Simulation summary

| Crystal | Space group | System | Theory | Remark | Result | experimental value |
|---|---|---|---|---|---|---|
| BaOsF<sub>6</sub>(11-20) | R-3m, no. 166 | 7.5 Å thick film | DFT (r2SCAN) | - | E<sub>surf</sub> 0.3 J/m2 | - |
| Sc<sub>2</sub>AlN<sub>3</sub> | - | thin film exposing the (100) face, ≈11-Å-thick layer, film plane {211} in the underlying cubic frame, outermost Sc exchanged for Y | HSE12+SOC | doubtful: this k-mesh is coarse for a metal | work function Φ 2.8 eV | - |
| Mg<sub>2</sub>TiAu<sub>3</sub>(101) | P4/mmm, no. 123 | 9.1 Å thick film | r2SCAN+D3(BJ)-ATM | doubtful | spin polarization P close to the Fermi level 27.19 % | - |
| Sr<sub>2</sub>SnO<sub>4</sub> | Cmce, no. 64 | phosphorus atom occupying an oxygen lattice site (P<sub>O</sub>) (4-fold site), sublattice concentration 1/16 | DD-r2SCANH | doubtful | calculated widest band gap in the vicinity of the Fermi level 2.499 eV | undoped Sr2SnO4 (Cmce): optical gap = 4.6 eV (roughly, at an unstated temperature, by optical absorption) |
| Hf<sub>2</sub>RhNiCu<sub>2</sub>Al<sub>2</sub> | P-4m2, no. 115 | ruthenium atom occupying a rhodium lattice site (Ru<sub>Rh</sub>), sublattice concentration 1/4 | DFT (r2SCAN) | - | density of states N(E) averaged over approximately E<sub>F</sub> ± 0.4 eV 0.498 states/eV per atom | - |
| Au<sub>3</sub>Sn<sub>2</sub>Ge<sub>2</sub>(001) | C2/m, no. 12 | 12.5 Å thick film | AM05 | - | density of states N(E) averaged over approximately E<sub>F</sub> ± 0.2 eV 0.437 states/eV per atom | - |
| Ga<sub>4</sub>Al<sub>4</sub>N<sub>7</sub>P | Cm, no. 8 | - | DFT (r2SCAN) | - | lattice parameter a 21.73 Å; cell length b 3.230 Å; cell length c 5.601 Å | - |
| Y<sub>6</sub>UO<sub>12</sub> | R-3, no. 148 | sulfur atom occupying an oxygen lattice site (S<sub>O</sub>) (4-fold site), sublattice concentration 1/24 | DFT (r2SCAN) | doubtful: it includes the strain energy of another functional's geometry | substitution energy E<sub>sub</sub> 4.3 eV | - |
| HfZr<sub>3</sub>CN<sub>3</sub> | P4mm, no. 99 | tungsten atom occupying a zirconium lattice site (W<sub>Zr</sub>) (next to 6 N), sublattice concentration 1/12 | AM05 | doubtful: it includes the strain energy of another functional's geometry | substitution energy E<sub>sub</sub> 4.0 eV | - |
| MgFe2 | P63/mmc | (10-10) surface, 12.4 Å film | r2SCAN+rVV10 | - | work function Φ 3.9 eV | - |
| LiC2O2 | C2/m | P substituting for C (site 2 of 2), 1 in 20 | r2SCAN+D4 | - | M<sub>tot</sub> per cell 1 μ_B; largest on-site spin moment 0.138 μ_B | - |
| Pb<sub>4</sub>SnSe<sub>2</sub>Te<sub>3</sub> | Cm, no. 8 | - | PET-OMAD-S (machine-learned potential) | - | bulk elastic modulus 43 GPa | - |
| CaY3 | - | (0001) film, about 11 Å thick ({0001} on the underlying hexagonal axes), with Mg for the outermost Ca | SG4 | - | density of states N(E) averaged over approximately E<sub>F</sub> ± 0.2 eV 2.408 states/eV per atom | - |
| 2H-TaS<sub>2</sub> | - | hafnium atom occupying a tantalum lattice site (Hf<sub>Ta</sub>), sublattice concentration 1/8 | r2SCAN+rVV10 | doubtful: it includes the strain energy of another functional's geometry | substitution energy E<sub>sub</sub> -0.9 eV | - |
| MoRu2 | - | (0001) film, about 13 Å thick, with Ni for the outermost Ru | PBEsol+SOC | - | work function Φ 4.4 eV | - |
| Ru<sub>3</sub>Pd<sub>3</sub>Al<sub>5</sub>Ga | Cmm2, no. 35 | - | PET-OMAD-S (machine-learned potential) | - | isotropic aggregate V<sub>S</sub> 3.230 km/s; θ<sub>D</sub> from the mean sound velocity 450.0 K | - |